First-principles data

NiAs-type SnCu, -2% strain applied along the [0001] axis
functional: SevenNet-0 (machine-learned potential)
V/N: 19.2 Å^3/atom
experiment: unstrained SnCu (P63/mmc): volume = 19.33 Å³/atom (diffraction)

fcc scandium dihydride
functional: PBEsol
elastic tensor component C44: 83.12 GPa
direction-averaged Drude plasma frequency: 4.792 eV
direction-averaged ρλ: 12.38 10⁻¹⁶ Ω m²
Poisson's ratio (Voigt–Reuss–Hill average): 0.222
isotropic aggregate VP: 8.146 km/s
transverse sound velocity vt of the polycrystalline aggregate: 4.870 km/s

tetragonal platinum(II) sulfide, -0.75% strain applied along the [001] axis
functional: PBE
calculated minimum vertical band gap: 0.402 eV
experiment: PtS (tetragonal, B17, P42/mmc): band gap = 0.64 eV (polycrystal, thermal gap, p-type)

face-centered cubic aluminum, biaxial ε∥ = -0.75%, (001) plane
functional: r2SCAN
remark: doubtful: the k-mesh, or the interpolation on it, may be too coarse
room-temperature resistivity: 2.0 μΩ-cm
experiment: unstrained Al (Fm-3m): resistivity = 2.65 μΩ cm (293 K)